## Ga3As2Sb (space group I-4m2)
PET-OMAD-S (machine-learned potential) results
atomic volume: 24.6 A^3/atom

## GaAlNAs (space group R3m, no. 160), +0.75% biaxial strain parallel to (0001)
DFT-PBEsol results
atomic volume: 16.7 A^3/atom

## MgZnO2 (space group Pmn21)
DFT-PBE results
atomic volume: 12.3 A^3/atom

## CaZrSi2 (space group Amm2, no. 38), +2% biaxial strain parallel to (001)
DFT-r2SCAN results
atomic volume: 20.6 A^3/atom

## LuAgTa4O12 (space group P-1)
DFT-PBEsol results
atomic volume: 13.4 A^3/atom

## MnFe (space group Pm-3m, no. 221)
DFT (LDA) results
atomic volume: 10.3 A^3/atom

## CaHfCd2Sn4 (space group P4/mmm, no. 123)
DFT-PBEsol results
atomic volume: 23.2 A^3/atom

## WPdGe (space group P4/nmm, no. 129)
PET-OMAD-S (machine-learned potential) results
atomic volume: 15.7 A^3/atom

## TiSiO4 (space group F-43m), started as F-43m
DFT-PBEsol results
atomic volume: 20.6 A^3/atom

## anatase HfO2 (space group I41/amd)
DFT-PBE results
atomic volume: 14.1 A^3/atom
measured: HfO2 (P21/c): volume = 11.53 Å³/atom (diffraction)

## GaAlNP (space group R3m, no. 160), external pressure of 10 GPa
DFT-PBEsol results
atomic volume: 14.0 A^3/atom

## PbSrTi2O6 (space group P4mm, no. 99), -1.5% strain applied along the [110] axis
DFT-PBEsol results
atomic volume: 12.0 A^3/atom

## Al4N3As (space group P3m1, no. 156)
DFT-PBEsol results
atomic volume: 13.3 A^3/atom

## NdAl2BO6 (space group R32, no. 155)
DFT-PBEsol results
remark: not the ground state
atomic volume: 9.7 A^3/atom

## trigonal tellurium, +1.5% biaxial strain parallel to (10-10)
DFT-PBEsol results
atomic volume: 32.3 A^3/atom
measured: unstrained Te (P3121): volume = 34.00 Å³/atom (diffraction)

## PbZrNAs (space group P3m1, no. 156)
rev-vdW-DF2 results
atomic volume: 22.3 A^3/atom